First-principles data

SnHgSTe (space group R3m) was studied in PBE, where its formation energy from the elements equals -0.10 eV atom⁻¹.
Within MACE-MPA-0 (machine-learned potential), BiSi2TaO8 (space group I-4m2) is found to have a formation energy from the elements of -2.53 eV atom⁻¹.
Within PBE+U, GdFe6Ge5Si (space group Cmcm) is found to have a net spin moment of 0.30 μ_B/atom.
Within TPSS, BaAgAs (barium silver arsenide) (space group P63/mmc) (-1.5% strain applied along the [0001] axis) is found to have a strain energy per atom of 1.072 meV atom⁻¹ and a σ_uniaxial (tensile > 0) of -0.775 GPa.
Sr4RhSbO8 (space group C2/m) (+2.25% axial strain along [010] at fixed cross-section) was studied in PBEsol, where its ⟨dNN⟩ equals 2.129 Å, its distance from antimony to the closest atom in its first coordination shell equals 1.972 Å and its longest Sb–neighbour distance in the first coordination sphere equals 2.046 Å.
In experiments on AlN (P63mc), the volume is 10.43 Å³/atom (diffraction). Within PBEsol, w-AlN is found to have a mean atomic volume of 10.5 Å³ per atom.
Hf2ZrGeO8 (space group P-4m2) was studied in PBEsol, where its calculated smallest direct gap equals 1.176 eV.
Hg2AsF (space group P3m1) was studied in PBE+D3(BJ), where its mean atomic volume equals 23.5 Å³ per atom.
Within PBE+D3(BJ), SbVSe4 (space group P-6m2) is found to have a D_calc of 6.062 g/cm^3, a ⟨dNN⟩ of 2.654 Å, a cell parameter a of 3.465 Å, a lattice constant c of 12.87 Å and an average distance from the Se site to its 3 nearest neighbors of 2.654 Å.
Within PBEsol, Pt2MnGa intermetallic (space group Fm-3m) is found to have a lowest zone-center optical phonon frequency (negative if imaginary) of 76.35 cm-1.
Within PBEsol, AgBiO2 (silver bismuth oxide) (space group P4mm) (under an applied pressure of 1.5 GPa) is found to have a mean atomic volume of 14.5 Å³ per atom.
Within BLYP, PdPt3 intermetallic (space group Pmmm) (remark: doubtful: it includes the strain energy of another functional's geometry) is found to have a formation energy from the elements of 0.09 eV atom⁻¹.
Within PET-OMAD-S (machine-learned potential), Al6N3PAs2 (space group Cm) (-4.5% strain applied along the [001] axis) is found to have a strain energy per atom of 12.54 meV atom⁻¹ and a σ_uniaxial (tensile > 0) of -5.723 GPa.
When unstrained SiSe2 (phase not stated) is measured, the band gap is 2.4 eV. Within GLLB-SC, SiSe2 (space group Ibam) (in the SiS2 lattice) is found to have a calculated band gap Eg of 2.29 eV.
Within r²SCAN, cubic CsGeI3 (space group Pm-3m) is found to have a CBM effective mass of 0.10 m_0.
Within PBEsol, Ti2PbC (space group P63/mmc) (+0.75% biaxial strain in the (0001) plane) is found to have a mean atomic volume of 15.4 Å³ per atom.
In4Ga4As7Sb (space group Amm2) (-2.4% axial strain along [100] at fixed cross-section) was studied in PBEsol, where its strain energy per atom equals 5.163 meV atom⁻¹ and its σ_uniaxial (tensile > 0) equals -2.661 GPa.
In experiments on K4SnO4 (P-1), the volume is 19.83 Å³/atom (diffraction). K4SnO4 (potassium tin oxide) (space group P-1) was studied in PBEsol, where its mean atomic volume equals 19.9 Å³ per atom.
Experimentally, Si3N4 (Fd-3m) has a bulk modulus of 290 GPa (cubic spinel (gamma), powder). γ-Si3N4 (space group Fd-3m) was studied in PBEsol, where its K0 equals 309 GPa.
Within PBE, ordered Nb0.5Ta0.5P (space group P-6m2) (-3% strain applied along the [1-100] axis) is found to have a mean atomic volume of 15.8 Å³ per atom.
Within r²SCAN, a two-dimensional (2D) nanosheet of Sb2SeTe2 (isotropic in-plane strain of -1.5%) (remark: doubtful) is found to have an ionization potential (IP) of 5.38 eV.
Ba4PdO6 (space group R-3c) (+1.6% biaxial strain in the (10-10) plane) was studied in MACE-MPA-0 (machine-learned potential), where its mean atomic volume equals 18.5 Å³ per atom.
Within HSE06@PBE, ordered Ge0.25Si0.75O2 (space group P3) is found to have a calculated band gap Eg of 6.30 eV.
Mn3CoB4 (manganese cobalt boride) (space group Pm) was studied in PBE, where its electronic density of states near the Fermi level (within about 0.2 eV) equals 0.544 states/eV per atom, its electron spin polarization in an energy window around EF equals -17.60 % and its largest local spin magnetic moment μ_spin equals 1.759 μ_B.
Within PBE, NbTi2Si6 (niobium titanium silicide) (space group C222) is found to have a mean atomic volume of 14.4 Å³ per atom.
HfZrO4 (space group P21/c) was studied in PBE (remark: doubtful: it includes the strain energy of another functional's geometry), where its relative energy vs. the Pmmn polymorph equals 3.60 meV atom⁻¹.
In the lab, Ge3N4 (P63/m) shows a = 8.032 Å (powder diffraction). In the lab, Ge3N4 (hexagonal) shows a density of 5.25 g/cm³ (powder, 298 K). Within LDA, beta-Ge3N4 is found to have a D_calc of 5.356 g/cm^3, a ⟨dNN⟩ of 1.825 Å, a cell parameter a of 8.001 Å, a lattice constant c of 3.064 Å and an average distance from the Ge site to its 4 nearest neighbors of 1.829 Å.
FeCoNi2 (space group R-3m) (-1.5% biaxial strain in the (0001) plane, other dimensions held) was studied in PBEsol, where its net spin moment equals 1.34 μ_B/atom.
Within PBEsol, LiCaSnNbO6 (space group F-43m) (remark: doubtful) is found to have a CBM effective mass of 1.56 m_0.
Within PBE, ordered GaP0.5As0.5 (space group R3m) is found to have a formation energy from the elements of -0.38 eV atom⁻¹.
Bi2FeAlO6 (bismuth iron aluminum oxide) (space group R3) ((11-20) biaxial strain, ε = +2.4%) was studied in PBE, where its largest local spin magnetic moment μ_spin equals 3.912 μ_B, its strain energy per atom equals 5.890 meV atom⁻¹ and its average in-plane normal stress (+ tensile, − compressive) equals 2.963 GPa.
Within PBEsol, a two-dimensional (2D) nanosheet of HfTiSe2Te2 (in-plane uniaxial ε = +1.2%, ⊥ shortest lattice translation) is found to have an electronic density of states near the Fermi level (within about 0.2 eV) of 0.275 states/eV per atom.